Compound	Space group	Case	Theory	Volume [Å³ per atom]	experiment
HfZr5Ga3N3	Cm, No. 8	-	HSEsol	16	-
TiZnGe	P-6m2, No. 187	-	SevenNet-l3i5 (machine-learned potential)	16	-
ilmenite CdSnO3	-	-0.75% uniaxial strain parallel to [11-20]	MACE-MPA-0 (machine-learned potential)	13	-
MgTiRuIr	Imm2	-	HSE06	14	-
CaMg2Cd3	P4/mmm, No. 123	-	PBEsol	22	-
Hf3ZrCN3	P4/mmm, No. 123	-	HSE06	12	-
PtCoO2	R-3m	-1.2% biaxial strain in the (0001) plane	r2SCAN	10	-
zinc-blende SiGe	F-43m	-1% biaxial strain in the (110) plane	r2SCAN	21	-
BaNi3Cu2	P6/mmm, No. 191	-	HSE12s	16	-
MgHgTe2	P3m1	-	WC	34	-
Mg3Hg2Se5	I-4m2, No. 119	-	PBEsol+D3	27	-
Ir	I4/mmm, No. 139	-	r2SCAN	15	Ir (Fm-3m): volume 14.15 Å³/atom (diffraction)
SrPb5Se6	C2/m, No. 12	-	r2SCAN+SOC	30	-
PbSiS4	I-4, No. 82	-	PBEsol	25	-
CsLi2Sb	R-3m, No. 166	-	PBEsol	31	-
ZnO	P63mc, No. 186	-	r2SCAN	12	-
Li2HfO3	C2/m	-	SevenNet-l3i5 (machine-learned potential)	10	-
Pt3Rh	Pm-3m, No. 221	at p = 4 GPa	HSE12s+SOC	14	-
Hf3Sb	Pm-3n, No. 223	-	r2SCAN	21	-
scheelite-type ZrGeO4	-	-	MS-PBEl	11	volume 10.41 Å³/atom (diffraction)
BaCuTe2	I-4m2, No. 119	-	WC	29	-
Ta3TiC4	Pmmm, No. 47	-	SOGGA	11	-
MgLuPt2Al2	P-3m1	-	r2SCAN	18	-
RhPdCuAl	F-43m, No. 216	(111) in-plane biaxial strain of +3%	PET-OMAD-S (machine-learned potential)	14	-
NaYSeTe	I212121, No. 24	(001) in-plane biaxial strain of -0.8%	r2SCAN	34	-
W8Hg	I4/mmm, No. 139	-	LDA	16	-
Sr2LaTaO6	R-3, No. 148	-	r2SCAN+rVV10	15	-
Ga5AlP4As2	P3m1	-	WC	22	-
ScGaAlN3	P63mc, No. 186	-	r2SCAN	12	-
NbRuO4	Cmmm, No. 65	-	PBEsol	11	-
Ta4CP	C2/m, No. 12	-	HISS	15	-
AgLiIn2Se4	I-4, No. 82	-	PBE0+SOC	27	-